K4Ti2(O2)2F8·H2O (C2/c): calculated and measured properties

### Volume
| source | value | notes |
|---|---|---|
| r²SCAN+rVV10 | 14.06 Å³/atom | calculated |
| r2SCAN | 14.53 Å³/atom | calculated |
| lab | 14.40 Å³/atom | diffraction |